Formula & Symmetry & System & Method & Volume per atom [Å³ per atom] & expt. \\
\hline
CoCaSi$_2$ & Pbcm, No. 57 & - & r²SCAN & 16.4 & - \\
Sn$_4$CuPd$_3$Zr$_4$ & P$\bar{4}$3m, No. 215 & - & r²SCAN & 21.1 & - \\
MoSeS & P$\bar{3}$m1, No. 164 & - & r2SCAN+rVV10 & 19.5 & - \\
Ir$_7$Si$_{17}$ & Fm$\bar{3}$m, No. 225 & - & r²SCAN & 15.4 & - \\
Al$_4$Cd$_2$V$_8$Ti$_2$C$_5$ & P$\bar{3}$m1, No. 164 & - & r²SCAN & 12.8 & - \\
Ta2PtSe7 & C2/m & - & r2SCAN+rVV10 & 22.4 & - \\
Mg3HgO2F4 & C2/m & - & r²SCAN & 14.5 & - \\
AlN & Fm$\bar{3}$m, No. 225 & - & r²SCAN & 8.2 & AlN (P63mc): volume 10.43 Å³/atom (diffraction) \\
MgGeSeCl$_2$ & P3m1, No. 156 & - & r²SCAN & 26.1 & - \\
V$_2$Gd$_2$O$_2$Se$_3$ & P6$_3$/mmc, No. 194 & - & r²SCAN & 18.3 & - \\
AlTi$_6$GeN$_2$ & R32, No. 155 & NM calculation & r²SCAN & 13.7 & - \\
Bi2BeV2O9 & Cmc21 & - & r2SCAN+rVV10 & 12.1 & - \\
MgCa$_4$Te$_3$Se$_2$ & Immm, No. 71 & - & r²SCAN & 28.7 & - \\
SnCdAg$_2$Te$_2$Se$_2$ & Fmm2, No. 42 & - & r2SCANh & 30.8 & - \\
AlZnCuPt$_4$Li & P4/mmm, No. 123 & - & GGA-PBEsol & 13.5 & - \\
TaIn$_6$Ni$_{12}$Te$_{12}$ & P2$_1$/m, No. 11 & - & r2SCAN+rVV10 & 20.4 & - \\
MnLi$_5$N$_2$ & Pmmm, No. 47 & - & r²SCAN & 11.1 & - \\
NdRbS$_2$ & P6$_3$mc, No. 186 & - & r²SCAN & 29.8 & NdRbS2 (R-3m): volume 29.06 Å³/atom (293 K, diffraction) \\
Sc$_2$GeTe & R$\bar{3}$m, No. 166 & - & r²SCAN & 23.4 & - \\
Hf$_2$Sb & I4/mmm, No. 139 & - & GGA-PBEsol & 21.3 & - \\
MgAl2O4 & P21/m & - & r²SCAN & 9.4 & MgAl2O4 (Fd-3m): volume 9.42 Å³/atom (diffraction) \\
Sc$_2$AgTe$_4$ & R$\bar{3}$m, No. 166 & - & r²SCAN & 29.1 & - \\
Sn$_{17}$Ti$_5$Bi$_2$O$_{48}$ & C2/m, No. 12 & - & r2SCANh & 11.9 & - \\
Mn$_6$Sr$_5$NaO$_{18}$ & Cmc2$_1$, No. 36 & - & r²SCAN & 11.5 & - \\
Ti$_3$CN & P3m1, No. 156 & - & r²SCAN & 11.7 & - \\
BaReAsO7 & P21 & - & r²SCAN & 15.8 & - \\
SnCdS$_2$ & Pnma, No. 62 & - & r²SCAN & 25.6 & - \\
K2Sc6Te9 & P-3m1 & - & r2SCAN+rVV10 & 30.2 & - \\
Ca$_4$Ag$_4$Bi$_4$Ge$_4$O$_3$H$_3$Se$_{14}$Cl & P2$_1$/m, No. 11 & - & r2SCAN+rVV10 & 21.8 & - \\
ErCsS$_2$ & R$\bar{3}$m, No. 166 & - & r²SCAN & 28.4 & - \\
K$_2$GeF$_6$ & P$\bar{3}$m1, No. 164 & - & r²SCAN & 14.0 & volume 14.13 Å³/atom (diffraction) \\
Al$_4$CON$_2$ & I$\bar{4}$2m, No. 121 & - & r²SCAN & 10.8 & - \\